Simulation summary

GeSiC (P3m1) was studied in DFT-HSE06, where its volume per atom equals 14.0 Å³/atom.
CoAsO4 (C2/m) (+2.4% biaxial strain in the (100) plane) was studied in rVV10, where its lowest zone-centre optic mode frequency (negative when imaginary) equals 190.2 cm-1.
Within DFT-PBEsol, Zn3In2O6 (R3m) (-1.5% biaxial strain in the (0001) plane) (remark: without LO-TO splitting) is found to have an ω_max(Γ) of 747 cm-1.
CaAg4Sb2 (R-3m) was studied in DFT-r2SCAN, where its formation energy from the elements equals -0.32 eV per atom.
Within DFT (LDA), SrAgSCl (P4/nmm) is found to have a hole effective mass m_h* harmonically averaged over directions of 0.777 m_0.
ZrTa2W3 (P4/mmm) was studied in DFT-PBEsol, where its bulk elastic modulus equals 222 GPa.
Zn3V2O8 (P-1) was studied in GW (G₀W₀@HSE06), where its theoretical E_g^dir equals 5.375 eV. In the lab, Zn3V2O8 (Cmce) shows a band gap of 2.96 eV (powder, UV-vis absorption edge with integrating sphere).
Within HSE06+D3(BJ), Ti2NbTe2 (I4/mmm) (in the Hf2NbTe2 lattice) is found to have an electronic DOS in a window of about ±0.2 eV centered on the Fermi energy of 0.534 states/eV per atom.
Within PET-OMat-S+D3(BJ) (machine-learned potential), Cs4BeAs2 (R-3m) is found to have a formation energy from the elements of -0.38 eV per atom.
Within DFT-PBEsol, VSn (Cmmm) is found to have a volume per atom of 19.3 Å³/atom.
ScAl3Si2O10 (Pnn2) was studied in DFT-r2SCAN, where its crystallographic density D_x equals 3.124 g cm⁻³, its mean nearest-neighbor separation equals 1.714 angstrom, its unit cell dimension a equals 7.893 angstrom, its b lattice parameter equals 8.008 angstrom, its lattice parameter c equals 5.753 angstrom and its average Sc-site bond length (6 nearest neighbors) equals 2.069 angstrom.
Within DFT-r2SCAN, PbSn4SeTe4 (I4/mmm) is found to have a volume per atom of 31.8 Å³/atom.
GeCSi6 (Pm) was studied in rVV10, where its electronic DOS in a window of about ±0.4 eV centered on the Fermi energy equals 0.096 states/eV per atom.
Pd3Pt5B4 (Cm) was studied in DFT-PBEsol, where its bulk elastic modulus equals 231 GPa.
RbLiPdF6 (P312) was studied in DFT-PBEsol, where its theoretical energy gap equals 2.30 eV.
Fe2NiGa (F-43m) was studied in PBEsol+DMFT, where its maximum PM-phase persistent d-shell moment equals 2.419 μB and its highest instantaneous on-site magnetic moment of the d electrons equals 2.672 μB.